DFT results

crystal & space group & system & functional & remark & result & experiment \\
\hline
AgCO3 & No. 167 & (0001) biaxial strain, ε = +1% & CHGNet 0.3.0 (machine-learned potential) & - & mean atomic volume 12.1 Å^3/atom & - \\
Ni2Se & Cmcm & -2% uniaxial strain along [001] & PBEsol+DMFT & - & maximum PM-phase persistent d-shell moment 0.166 μ_B; instantaneous d-shell moment (maximum over sites) 1.039 μ_B; mass enhancement factor 1.571 & - \\
SnCuAuTe3 & No. 11 & - & vdW-DF2 & - & calculated band gap Eg 0.00 eV & - \\
D019 Co3W & - & (10-10) biaxial strain, ε = +1.6% & r2SCAN meta-GGA & doubtful & mean atomic volume 11.6 Å^3/atom & unstrained Co3W (P63/mmc): volume 11.69 Å³/atom (diffraction) \\
GaCr3N & No. 63 & fixed Ti3GaN cell & HSE06 hybrid DFT & - & D(E) averaged from about 0.2 eV below to about 0.2 eV above EF 0.258 states/eV per atom; degree of spin polarisation around EF 21.58 %; maximum local spin moment 3.248 μ_B & - \\
AgLi8 & I4/mmm & - & DFT-LDA & - & D(E) averaged from about 0.2 eV below to about 0.2 eV above EF 0.467 states/eV per atom & - \\
C4N5S3 & No. 2 & - & r2SCAN meta-GGA & doubtful: it includes the strain energy of another functional's geometry & formation energy 0.33 eV/atom & - \\
HfNi & No. 166 & - & N12-SX & doubtful: it includes the strain energy of another functional's geometry & total energy with respect to the P31m structure 320.0 meV atom⁻¹ & - \\
MgLaNi2In2 & P-3m1 & - & MACE-MPA-0 (machine-learned potential) & - & min. optical phonon freq. at Γ (imag. as negative) 67.77 cm^-1 & - \\
MgSiO3 post-perovskite & No. 63 & +1.2% strain applied along the [100] axis & r2SCAN+D3(BJ) & - & electron band mass 0.39 m_0 & - \\
C20H12Cl2N4O4 & Cc & - & HSE06+D3(BJ) & doubtful: the cell isn't fully relaxed & calculated direct band gap 2.423 eV; directionally averaged hole effective mass (harmonic mean) 6.032 m_0 & - \\
GaBSbAs & No. 25 & - & PET-MAD-S 1.6 (machine-learned potential) & - & modulus of rigidity (Hill average) 54.30 GPa; Hill Young's modulus EH 132.3 GPa; polycrystalline Poisson's ratio ν (Hill average) 0.218; empirically predicted hardness HV 8.200 GPa; polycrystalline longitudinal sound velocity 5.166 km/s; vt (polycrystal) 3.101 km/s & - \\